Computed values

PET-OMAD-S (machine-learned potential) run on AlInO3 [No. 194] finished: volume = 10.9 Å³ per atom
LDA run on MoWS2Se2 [No. 8], biaxially strained by +1.5% in the (100) plane finished: calculated smallest direct gap = 1.280 eV [observed: MoWS2Se2 (alloy, P63/mmc): optical gap 1.74 eV (nanostructure, UV-Vis absorbance)]
PBE run on KRb3Ni2O4 [Amm2] finished: largest spin moment on one atom = 1.181 μB
PET-OMat-S (machine-learned potential) run on Ti2V2Si3Pd [No. 47] finished: lowest optical phonon at the zone centre (negative if imaginary) = 105.7 cm⁻¹
LDA run on Hg2STe [No. 160] (remark: without LO-TO splitting) finished: top optical phonon = 251 cm⁻¹
PET-MAD-S 1.6 (machine-learned potential) run on CrTiNa2O6 [No. 123] (remark: without LO-TO splitting) finished: top optical phonon = 743 cm⁻¹
PBEsol run on Sr3SnZr2O9 [Cmmm], at 12 GPa (remark: doubtful) finished: hole mass (harmonic mean over directions) = 1.119 m_e
PBE run on B3PAsSb [No. 156] finished: mean electron mass = 0.33 electron masses
r²SCAN+D3(BJ) run on LiPO2 [No. 156] finished: mean electron mass = 1.27 electron masses
SevenNet-l3i5 (machine-learned potential) run on dihafnium nitride (Hf2N) [No. 136], biaxially strained by +1.2% in the (001) plane (remark: without LO-TO splitting) finished: top optical phonon = 451 cm⁻¹
PBEsol run on barium titanium oxide (BaTiO3) [No. 38], biaxially strained by +2% in the (010) plane finished: lowest optical phonon at the zone centre (negative if imaginary) = -193.4 cm⁻¹, mean electronic relative permittivity = 5.838, long-wavelength refractive index (mean over directions) = 2.416 [observed: unstrained BaTiO3 (P4mm): electronic permittivity 5.8 (square of refractive index); unstrained BaTiO3 (orthorhombic, Amm2): refractive index 2.395 (at 589 nm, least principal value)]
HSE06@PBE run on ZrSi5N8 [Pm], -0.8% biaxial strain in the (100) plane finished: calculated band gap = 4.03 eV
LDA run on Ga3InSe3S [No. 156], pressure: 4.5 GPa finished: volume = 21.7 Å³ per atom
r2SCAN run on ZrHf3O8 [No. 111], uniaxial [001] strain of -3% (remark: doubtful: two programs disagree under PBEsol) finished: lattice constant a = 5.085 Å, density = 9.592 g/cm³, mean distance to the nearest neighbour = 2.070 Å, shortest distance from Zr to its first shell of neighbours = 2.096 Å, longest distance from Zr to its first shell of neighbours = 2.096 Å, mean transverse strain = 0.352 %
PBE run on Ni4GeSi3 [No. 6], under +2.25% shear between [001] and [100] finished: density of states within about 0.2 eV of the Fermi level = 0.298 states/eV per atom, energy relative to the unstrained cell = 2.493 meV/atom, shear stress = 2.796 GPa
PBEsol run on defect chalcopyrite cadmium gallium telluride [No. 82], biaxially strained by -2% in the (100) plane finished: calculated smallest direct gap = 1.077 eV